DFT results

hybrid DFT (HSE06) run on bismoclite (BiOCl) (P4/nmm) finished: calculated smallest direct band-gap energy Eg,dir = 4.28 eV, calculated band gap with SOC = 3.26 eV, ρ = 7.26 g/cm3, signed distance to the hull of all other phases (positive above) = -71 meV atom⁻¹; vs expt.: smallest direct gap = 3.5 eV (298 K, optical absorption), band gap = 3.19 eV, density = 7.7 g/cm³ (bismoclite, calculated from X-ray cell)
hybrid DFT (HSE06) run on Lu2Si2O7 (Fd-3m, No. 227) finished: calculated smallest direct band-gap energy Eg,dir = 7.17 eV; vs expt.: Lu2Si2O7 (C2/m): optical gap = 7.15 eV (10 K, exciton peak in synchrotron VUV luminescence excitation)
DFT (r2SCAN) run on YMgSnH (P-6m2, No. 187) finished: calculated smallest direct band-gap energy Eg,dir = 0.57 eV
DFT (r2SCAN) run on GeSiON2 (Cm, No. 8) finished: calculated smallest direct band-gap energy Eg,dir = 4.20 eV
hybrid DFT (HSE06) run on RaBa3Nb2O9 (P63/m) finished: calculated smallest direct band-gap energy Eg,dir = 5.16 eV
hybrid DFT (HSE06) run on cubic AgNbO3 finished: calculated smallest direct band-gap energy Eg,dir = 3.03 eV, ρ = 6.70 g/cm3, signed distance to the hull of all other phases (positive above) = 64 meV atom⁻¹; vs expt.: AgNbO3 (Pbcm): optical gap = 2.8 eV (roughly, at an unstated temperature, by optical absorption, on a polycrystal); AgNbO3 (perovskite type): density = 6.782 g/cm³ (X-ray cell volume)
hybrid DFT (HSE06) run on Sr2SnB6S12 (Cc) finished: calculated smallest direct band-gap energy Eg,dir = 2.71 eV, calculated band gap with SOC = 2.70 eV
hybrid DFT (HSE06) run on Tl2PdS2 (Pbam, No. 55) finished: calculated smallest direct band-gap energy Eg,dir = 1.20 eV, calculated band gap with SOC = 0.46 eV
hybrid DFT (HSE06) run on Te2Cl (Cmcm, No. 63) finished: calculated smallest direct band-gap energy Eg,dir = 0.55 eV
DFT (r2SCAN) run on Cs8Hf4AsF21 (P3m1) finished: calculated smallest direct band-gap energy Eg,dir = 2.25 eV
r2SCAN+rVV10 run on Tl3AsO4 (P-3, No. 147) finished: calculated smallest direct band-gap energy Eg,dir = 3.03 eV
r2SCAN+rVV10 run on TaVO5 (Cmcm, No. 63) finished: calculated smallest direct band-gap energy Eg,dir = 1.64 eV
HSE06+D3 run on ordered W0.5Mo0.5Te2 (P-6m2, No. 187) finished: calculated smallest direct band-gap energy Eg,dir = 1.33 eV, ρ = 9.52 g/cm3
hybrid DFT (HSE06) run on ferroelectric LiTaO3 (R3c) finished: calculated smallest direct band-gap energy Eg,dir = 5.45 eV; vs expt.: smallest direct gap = 4.9 eV (298 K)
hybrid DFT (HSE06) run on KNaAl2Te4 (I-4) finished: calculated smallest direct band-gap energy Eg,dir = 2.69 eV
hybrid DFT (HSE06) run on AgIrO2 (R-3m, No. 166) finished: calculated smallest direct band-gap energy Eg,dir = 2.08 eV
r2SCAN+rVV10 run on Cs2ScBrF4 (P4/mmm, No. 123) finished: calculated smallest direct band-gap energy Eg,dir = 3.61 eV
hybrid DFT (HSE06) run on ScGeTe3 (R-3, No. 148) finished: calculated smallest direct band-gap energy Eg,dir = 1.62 eV
hybrid DFT (HSE06) run on double perovskite Cs2AgAsCl6 finished: calculated smallest direct band-gap energy Eg,dir = 3.28 eV, ρ = 3.78 g/cm3, signed distance to the hull of all other phases (positive above) = 18 meV atom⁻¹
hybrid DFT (HSE06) run on Pb2PoSe (R-3m, No. 166) finished: calculated smallest direct band-gap energy Eg,dir = 0.64 eV
hybrid DFT (HSE06) run on antifluorite K2PdCl6 finished: calculated smallest direct band-gap energy Eg,dir = 2.18 eV
hybrid DFT (HSE06) run on Pb2PoO3(TeO3) (P21) finished: calculated smallest direct band-gap energy Eg,dir = 3.75 eV
hybrid DFT (HSE06) run on RbNa3HF3 (Pm-3m, No. 221) finished: calculated smallest direct band-gap energy Eg,dir = 6.21 eV
hybrid DFT (HSE06) run on TlSbS4 (P4/nbm, No. 125) finished: calculated smallest direct band-gap energy Eg,dir = 1.16 eV
hybrid DFT (HSE06) run on MgO2 (P63/mmc, No. 194) finished: calculated smallest direct band-gap energy Eg,dir = 4.92 eV, ρ = 3.14 g/cm3, signed distance to the hull of all other phases (positive above) = 230 meV atom⁻¹; vs expt.: MgO2 (Pa-3): optical gap = 4.41 eV (nanostructure, UV-Vis absorption), density = 3.3 g/cm³
hybrid DFT (HSE06) run on Hf2GeN2I4 (Amm2, No. 38) finished: calculated smallest direct band-gap energy Eg,dir = 2.59 eV
hybrid DFT (HSE06) run on zinc-blende LiF (F-43m) finished: calculated smallest direct band-gap energy Eg,dir = 10.17 eV; vs expt.: LiF (Fm-3m): band gap = 14.2 eV
hybrid DFT (HSE06) run on CsCl-type CsAu finished: calculated smallest direct band-gap energy Eg,dir = 2.03 eV, ρ = 6.51 g/cm3; vs expt.: density = 7.065 g/cm³ (CsCl type)
hybrid DFT (HSE06) run on ScAlNb2N4 (P-3m1, No. 164) finished: calculated smallest direct band-gap energy Eg,dir = 1.01 eV
hybrid DFT (HSE06) run on KY2CuO4 (P-3m1, No. 164) finished: calculated smallest direct band-gap energy Eg,dir = 4.21 eV
r2SCAN+rVV10 run on CsSrAs (Pnma, No. 62) finished: calculated smallest direct band-gap energy Eg,dir = 1.90 eV
hybrid DFT (HSE06) run on Na2Lu2B2TeO10 (P21/c, No. 14) finished: calculated smallest direct band-gap energy Eg,dir = 5.08 eV